Benchmark for C4H20I8N2O4Sb2 (P21/c)

Volume
- calculated, r2SCAN+rVV10: 16.18 Å³/atom
- experiment: 16.30 Å³/atom (85 K, diffraction)